Within DFT (PBE), Al (Fm-3m) is found to have a volume of 16 Å³ per atom. Experimentally, Al (Fm-3m) has a volume of 16.41 Å³/atom (diffraction).
cubic AgCd (#221) (uniaxial strain ε = +2.4% along [111]) was studied in DFT (r2SCAN), where its lattice constant a equals 3.354 Å, its density equals 9.698 g/cm³, its mean distance to the nearest neighbour equals 2.885 Å, its shortest distance from Ag to its first shell of neighbours equals 2.885 Å, its longest distance from Ag to its first shell of neighbours equals 2.965 Å and its mean transverse strain equals -0.747 %. As measured, unstrained AgCd (β', B2, Pm-3m) has a = 3.33 Å (phase below 210 °C).